Compound & Symmetry & Case & Method & Remark & ΔE_f [eV/atom] & measured \\
\hline
rhombohedral indium aluminum oxide (InAlO3) & R3c & - & DFT (PBEsol) & - & -2.36 & - \\
trigonal NbSnS3Se & P3m1 & - & MACE-MPA-0 (machine-learned potential) & doubtful: it includes the strain energy of another functional's geometry & -0.58 & - \\
trigonal ordered Ge0.5Si0.5C & P3m1 & ordering with P3m1 symmetry, 12% of pairs unlike & AM05 & doubtful: it includes the strain energy of another functional's geometry & 0.07 & - \\
rhombohedral ordered Mg0.5Zn0.5Se & R3m & - & DFT (PBE) & - & -0.97 & - \\
cubic intermetallic Ca3In & Fm-3m & - & DFT (PBEsol) & - & -0.25 & - \\
hexagonal Sc2CO & P-6m2 & - & DFT (PBEsol) & - & -1.82 & - \\
trigonal PbSi3C2Ge2 & P3m1 & - & rVV10 & - & 0.24 & - \\
cubic intermetallic BaZrPt4 & F-43m & - & PET-OMat-S (machine-learned potential) & - & -0.53 & - \\
monoclinic barium aluminum titanium oxide (Ba3Al2TiO8) & Cm & - & MACE-MPA-0 (machine-learned potential) & - & -2.92 & - \\
CuSn3O4 & P4mm & - & DFT-LDA & doubtful: it includes the strain energy of another functional's geometry & -1.25 & - \\
cubic rubidium mercury chloride (RbHgCl3) & Pm-3m & - & DFT (PBE) & - & -1.15 & - \\
monoclinic tin platinum selenide (SnPtSe4) & C2/m & - & optB88-vdW & - & -0.35 & - \\
monoclinic ordered Hf0.5Zr0.5Se2 & Pc & - & DFT (PBEsol) & - & -1.25 & - \\
monoclinic yttrium tantalum oxide (YTaO4) & P2_1/c & - & SevenNet-l3i5 (machine-learned potential) & - & -3.19 & YTaO4 (M' monoclinic, P2/c): formation enthalpy = -2067 kJ/mol, or -3.571 eV/atom (powder, 298 K, oxide melt solution calorimetry with literature oxide enthalpies) \\
tetragonal strontium hafnium ruthenium oxide (Sr2HfRuO6) & I4/m & - & AM05 & doubtful: it includes the strain energy of another functional's geometry & -2.55 & - \\
NiGa4 & I4/mmm & - & DFT (PBEsol) & - & -0.18 & - \\
monoclinic MgP2TiTe6 & C2 & - & DFT-LDA & not the ground state; doubtful: it includes the strain energy of another functional's geometry & -0.24 & - \\
monoclinic CoNiGeSi & Pm & - & DFT (PBE) & - & -0.36 & - \\
tetragonal magnesium hafnium zirconium oxide (Mg2HfZrO6) & P4/mmm & - & r2SCAN meta-GGA & - & -2.75 & - \\
tetragonal Cd5S2Se2Te & I-4m2 & - & DFT (PBEsol) & - & -0.55 & - \\
Cd3BiPAs2 & P-6m2 & - & DFT-LDA & - & 0.17 & - \\
monoclinic copper platinum oxide (Cu2PtO2) & C2/c & - & DFT (PBEsol) & - & -0.15 & - \\
trigonal HfZr2CN2 & P3m1 & - & DFT (PBEsol) & - & -1.67 & - \\
orthorhombic intermetallic HfZrW2Mo2 & Imm2 & - & DFT (PBEsol) & - & -0.15 & - \\